compound & space group & system & functional & result & experimental value \\
\hline
RhClI₂ & - & atomically thin sheet & r²SCAN & CBM depth below vacuum 4.57 eV & - \\
Cu2ZnGeS2Se2 & Pmn21 & (010) surface, 13.2 Å film & HSE12s & calculated E_gap 1.98 eV & Cu2ZnGeS2Se2 (alloy, I-4): band gap = 1.69 eV (film, external quantum efficiency edge) \\
YRu2GeP & I4mm & - & GGA-PBEsol & density of states within about 0.4 eV of the Fermi energy 0.388 states/eV per atom & - \\
Fe3Ni3Pt8In2 & Fmm2 & - & MACE-MPA-0 (machine-learned potential) & K0 189 GPa & - \\